First-principles data

Within r2SCAN+rVV10, fcc gold is found to have a volume of 17.2 Å^3/atom. Experimentally, it has a volume of 16.88 Å³/atom (293 K, diffraction).

Al substituting for Zn (site 1 of 2) in Pt3Zn3Sn2 [Pmm2] (16.7% Al) was studied in r2SCAN, where its D(E) averaged from about 0.4 eV below to about 0.4 eV above EF equals 0.276 states/eV per atom.

Within SevenNet-l3i5 (machine-learned potential), a (100)-oriented surface of SnPb [Pmma] (9.5 Å thick) is found to have a surface energy σ of 0.19 J/m².

Within PBE+D3(BJ), a sheet of Cu2SeTe [Pmm2] (1 layer) (remark: doubtful) is found to have a D(E) averaged from about 0.2 eV below to about 0.2 eV above EF of 0.373 states/eV per atom.